cubic scandium(III) nitride, -0.75% biaxial strain parallel to (001) / DFT-PBE (remark: without LO-TO splitting) / top optical phonon: 313 cm⁻¹ [measured: ScN (Fm-3m): highest zone-centre phonon = 340.7 cm⁻¹ (film, spectroscopic ellipsometry)]
ordered WSe1.5S0.5, sheet / HSE06@PBE / computed band gap: 2.14 eV
monoclinic PbZnS2 (lead zinc sulfide) (#8), -1.5% biaxial strain parallel to (010) / DFT-PBEsol / mean electron mass: 0.44 electron masses
cubic tritin tetranitride (Sn3N4) (#220) / DFT-PBEsol / mean electron mass: 0.16 electron masses
Fe3NiB4 (Pm), +2.4% biaxial strain in the (010) plane, other dimensions held / PET-OMat-S (machine-learned potential) / energy relative to the unstrained cell: 15.24 meV/atom / mean in-plane stress, positive in tension: 12.06 GPa
Al4P3As (Amm2), -1.2% uniaxial strain along [010] / DFT-r2SCAN / hole mass (harmonic mean over directions): 0.354 m_e / energy relative to the unstrained cell: 1.274 meV/atom / uniaxial stress, positive in tension: -1.618 GPa
cubic Ca2OsH6 (calcium osmium hydride) (#225), +1% biaxial strain parallel to (110) / DFT-HSE06 / computed smallest direct gap: 4.036 eV
monoclinic ordered In0.25Ga0.5Al0.25Sb (#6) / DFT-PBEsol / computed band gap: 0.18 eV
orthorhombic Sr2ZnS3 (strontium zinc sulfide) (#62), -1.2% biaxial strain parallel to (001) / PET-OMAD-S (machine-learned potential) / energy relative to the unstrained cell: 2.159 meV/atom / mean in-plane stress, positive in tension: -1.296 GPa
rhombohedral Y2Sc2GaN5 (yttrium scandium gallium nitride) (#160), constrained to the Y2Sc2InN5 lattice / DFT (LDA) / computed band gap: 0.43 eV
wurtzite Si0.5Ge0.5, -0.75% uniaxial deformation along [1-100] / PET-MAD-S 1.6 (machine-learned potential) / energy relative to the unstrained cell: 0.531 meV/atom / uniaxial stress, positive in tension: -1.019 GPa
ordered ReSe1.5S0.5, sheet / GLLB-SC / hole mass (harmonic mean over directions): 1.427 m_e
Hf3Co5B2 (P4/mbm) / DFT-PBE / volume: 12.2 Å³ per atom
monoclinic ordered GaP0.375As0.625 (#3) / DFT-r2SCAN / shortest distance from P to its first shell of neighbours: 2.371 Å / longest distance from P to its first shell of neighbours: 2.381 Å
orthorhombic ordered Zr0.5Ti0.5C (#59) / MACE-MPA-0 (machine-learned potential) / energy of formation: -0.80 eV per atom
hexagonal ordered In0.25Ga0.25Al0.5N (#187), under 8 GPa / DFT (LDA) / computed band gap: 1.49 eV
trigonal CdZn5S6 (cadmium zinc sulfide) (#156), under 1.5 GPa / PET-OMAD-S (machine-learned potential) / volume: 19.7 Å³ per atom
hexagonal ordered AlSe0.5S0.5 (#187) / DFT (LDA) / hole mass (harmonic mean over directions): 0.457 m_e
hexagonal KPb2PCl2 (#187), under 4 GPa / PET-MAD-S 1.6 (machine-learned potential) (remark: without LO-TO splitting) / top optical phonon: 260 cm⁻¹
monoclinic ordered WS1.25Te0.75 (#6) / SevenNet-0 (machine-learned potential) (remark: doubtful: it includes the strain energy of another functional's geometry) / energy of formation: -0.55 eV per atom
ordered Hf0.5Zr0.5SeTe, sheet / DFT-r2SCAN / ionization potential: 4.94 eV
hexagonal PdNiSi (palladium nickel silicide) (#189) / DFT-PBEsol / lattice constant a: 6.094 Å / lattice constant c: 3.445 Å / density: 8.689 g/cm³ / mean distance to the nearest neighbour: 2.355 Å / shortest distance from Pd to its first shell of neighbours: 2.439 Å / longest distance from Pd to its first shell of neighbours: 2.745 Å
rhombohedral ZnIrP2 (zinc iridium phosphide) (#160) / PET-OMat-S (machine-learned potential) / lowest optical phonon at the zone centre (negative if imaginary): 49.49 cm⁻¹
trigonal ordered Hg0.125Cd0.875S0.75Te0.25 (#156), +1% biaxial strain parallel to (0001) / PBE+D3(BJ) / energy relative to the unstrained cell: 1.441 meV/atom / mean in-plane stress, positive in tension: 0.855 GPa
monoclinic Pt3PdSi4 (platinum palladium silicide) (#6), +1.5% biaxial strain parallel to (010) / DFT-PBE / density of states within about 0.2 eV of the Fermi level: 0.246 states/eV per atom / energy relative to the unstrained cell: 4.027 meV/atom / mean in-plane stress, positive in tension: 2.766 GPa
tetragonal ZrAlC2 (zirconium aluminum carbide) (#123) / DFT-r2SCAN / elastic constant C13: 122.2 GPa / elastic constant C33: 314.9 GPa / elastic constant C44: 97.89 GPa / Poisson's ratio (Hill average): 0.269 / longitudinal speed of sound in a polycrystal: 8.226 km/s / transverse speed of sound in a polycrystal: 4.627 km/s
filled skutterudite NaFe4Sb12 / DFT-PBE / net moment: 0.17 μB per atom
SrAl2HfO6 (Imm2), +1.6% biaxial strain in the (001) plane / DFT-PBE / hole mass (harmonic mean over directions): 1.226 m_e / energy relative to the unstrained cell: 4.486 meV/atom / mean in-plane stress, positive in tension: 4.409 GPa
orthorhombic Sr2CrGaO5 (strontium chromium gallium oxide) (#46) / PBE+U / energy of formation: -2.75 eV per atom
monoclinic Cd2InVO6 (cadmium indium vanadium oxide) (#12), +1% uniaxial deformation along [001] / MACE-MPA-0 (machine-learned potential) / energy relative to the unstrained cell: 0.783 meV/atom / uniaxial stress, positive in tension: 2.076 GPa
alpha-lithium aluminium oxide, under 6 GPa / DFT-PBE / lowest optical phonon at the zone centre (negative if imaginary): 273.2 cm⁻¹ / mean electronic relative permittivity: 3.086 / long-wavelength refractive index (mean over directions): 1.757 / birefringence (extraordinary less ordinary index): -0.054 [measured: LiAlO2 (phase not stated) at ambient pressure: refractive index = 1.6223 (at 589 nm, middle principal value)]
TaNbCN (P-6) / MACE-MPA-0 (machine-learned potential) / energy of formation: -0.57 eV per atom